First-principles data

At the DFT-PBEsol level, CuAuO2 (P-3m1) shows a density of 10.98 g/cm³, a mean distance to the nearest neighbour of 2.131 Å, a lattice constant a of 2.899 Å and a mean distance from the Cu site to its 8 nearest neighbours of 2.206 Å.

According to DFT (LDA), Ni6SbTe2 (I4mm) (remark: doubtful) has a formation energy of -0.2 eV/atom.

At the DFT-HSE06 level, the barium lead titanium oxide BaPbTi2O6 (Pmm2) shows a theoretical smallest direct gap of 4.048 eV.

In experiments on Ni3Sn4 (C2/m), a = 12.214, b = 4.06, c = 5.219 Å (diffraction, on the paper's own axes). In experiments on unstrained Ni3Sn4 (C2/m), the density is 8.64 g/cm³. According to DFT-PBEsol, the Ni-Sn compound Ni3Sn4 (C2/m) (+1.6% (010) biaxial strain) has a lattice constant a of 12.29 Å, a lattice constant b of 3.968 Å, a lattice constant c of 5.262 Å, a density of 8.730 g/cm³, a mean distance to the nearest neighbour of 2.576 Å and a shortest distance from Ni to its first shell of neighbours of 2.539 Å.

Measurements on FeBO3 (R-3c) find a volume of 8.95 Å³/atom (diffraction). At the DFT-PBEsol level, calcite-type FeBO3 (R-3c) (spins ferromagnetic) shows a volume of 9 Å³/atom.

According to vdW-DF2, the Mg-Ni-Cd-Zn compound Mg2NiCd2Zn (F222) has a volume of 19 Å³/atom.

At the HSE03 level, KLaZrTiO6 (I-4) (+1.5% (001) biaxial strain) shows a theoretical smallest direct gap of 3.722 eV.

According to DFT-PBE, Ga2NP (R3m) has a lattice constant a of 3.561 Å, a lattice constant c of 17.66 Å, a density of 4.737 g/cm³, a mean distance to the nearest neighbour of 2.089 Å, a shortest distance from P to its first shell of neighbours of 2.276 Å and a longest distance from P to its first shell of neighbours of 2.371 Å.